First-principles data

| Formula | Symmetry | Case | Method | Remark | Result | observed |
|---|---|---|---|---|---|---|
| zinc-doped GaSb containing 25 mol% GaAs, with a dopant concentration of 10^19.35 cm⁻³, after growth in 10^−4 bar of hydrogen at 400 °C and anion share 0.5 followed by annealing at 350 °C | - | - | Our DFT code (r2SCAN) | - | log10 of the holes per cm³ 19.35; log10 of the solubility per cm³ 20.45; supersaturation -0.451 eV | - |
| (100) SeTeZn2 surface | P-4m2 | - | HSE06, with the vacuum from r2SCAN+rVV10 | - | ionisation energy by HSE06 5.78 eV; electron affinity by HSE06 at the most stable face 3.75 eV | - |
| (100) zircon-type NdO4V surface | - | - | r2SCAN | - | surface energy 0.60 J/m2 | - |
| PbThI6 | P21/m | - | r2SCAN+rVV10 | - | magnetic moment 0.00 μB/atom | - |
| alpha-GeSe | Pnma | (100) surface | band alignment in G0W0 (on r2SCAN's bands) | - | ionisation energy by G0W0 5.50 eV; electron affinity by G0W0 at the most stable face 3.94 eV | ionisation energy = 5.12 eV (orthorhombic layered, (100) face, UPS); GeSe (Pnma): electron affinity = 4.27 eV (ionisation energy less the band gap) |
| CsLi4Pb2Cl13 | P1 | - | r2SCAN+rVV10 | - | volume 24.6 Å³/atom | - |
| In6O12W | R-3 | H_i | a hydrogen-like model (on r2SCAN's band mass) | - | interstitial hydrogen's donor level below the conduction-band bottom 0.00 eV; defect's deepest level, from the nearer band edge 0.00 eV | - |
| Na2P2Th | R-3m | - | r2SCAN | - | formation energy -0.98 eV/atom | - |
| BPa3Sn | Pm-3m | - | r2SCAN+rVV10 | - | density 11.92 g/cm³; energy above competing phases 203 meV/atom; cohesive energy 6.25 eV/atom; states at Fermi level 1.18 per eV per atom | - |
| (100) C6Sr2Th surface | C2/c | - | r2SCAN+rVV10 | - | work function 3.85 eV | - |
| CsH2O4V | Fdd2 | - | DD-r2SCANH with spin-orbit coupling | - | calculated band gap 7.83 eV | - |
| Ir3Ni4Os | P-4m2 | - | r2SCAN | - | volume 12.3 Å³/atom | - |
| Si: silicon with 1 As, 2 N and 1 H added, in charge state +1, structure d40f9e | - | - | Our DFT code (PBEsol) | - | energy from the start -0.87 eV | - |
| (001) Sb3SnTh surface | P4/nmm | - | r2SCAN+rVV10 | - | surface energy 0.43 J/m2 | - |
| Dy2NbO7Sc | Imma | - | r2SCAN | - | elongation of the equilibrium shape 1.03; flatness of the equilibrium shape 1.05; share of the equilibrium shape on its main form of face 45 %; mean surface energy of the equilibrium shape 1.12 J/m²; formation energy of a 5 nm particle -3.504 eV per atom; sphericity of the equilibrium shape 0.90 | - |
| Ga2Zr | P4/mmm | - | r2SCAN | - | density 6.66 g/cm³; cohesive energy 4.07 eV/atom | - |
| beryllium-doped diamond (C) with [Be] = 10^18.8 cm⁻³ grown at 900 °C | - | - | VASP (PBEsol) | an upper limit | log10 of the solubility per cm³ 10.00 | - |
| H in a dilute Rh–Cu alloy (10 ppm Cu) subjected to +0.7 GPa at 145 °C | - | - | PBE with harmonic transition-state theory and trapping | positive pressure is hydrostatic tension | log10 of the apparent D in m²/s -12.09; log10 of the permeability in mol/(m s Pa^½) -14.95 | - |
| 350 °C-grown CuI + 40% CuBr alloy (anion share 1, Li dopant at 10^18 atoms/cm³) | - | - | HSE (33% exact exchange) with PBEsol spin-orbit shift | - | acceptor level 0.185 eV | - |
| Ba3O5SeY2 | P4/mmm | - | HSE06 | - | calculated least direct gap 3.71 eV | - |
| Rh2As | Fm-3m | (111) surface | learned potential, on a structure that it relaxed and DFT didn't | - | adsorption energy of H by a learned potential, which relaxed the structure 0.15 eV; adsorption energy of CH3 by a learned potential, which relaxed the structure 0.80 eV; adsorption energy of H less that of CH3 by a learned potential, which relaxed the structure -0.65 eV | - |
| ZrBr | R-3m | - | r2SCAN+rVV10 | - | density 5.66 g/cm³; energy above competing phases -55 meV/atom; cohesive energy 4.91 eV/atom; states at Fermi level 0.16 per eV per atom | - |
| ThAu2 | P6/mmm | - | r2SCAN | - | density 15.23 g/cm³; energy above competing phases -62 meV/atom; cohesive energy 5.04 eV/atom; states at Fermi level 0.53 per eV per atom | - |
| ZrN electrode on 2.3-nm-thick HfO2 and 0.7-nm-thick SiO2 with 1 titanium atom(s) in the capping plane, 3 oxygen-plane and 4 contact-plane sites unoccupied, and 3 oxygen atom(s) in the second plane | - | - | Our DFT code (LDA) | - | threshold voltage -0.184 V; log10 of the gate leakage -3.84 A/cm²; effective work function 4.03 eV; work of separation 6.66 J/m² | - |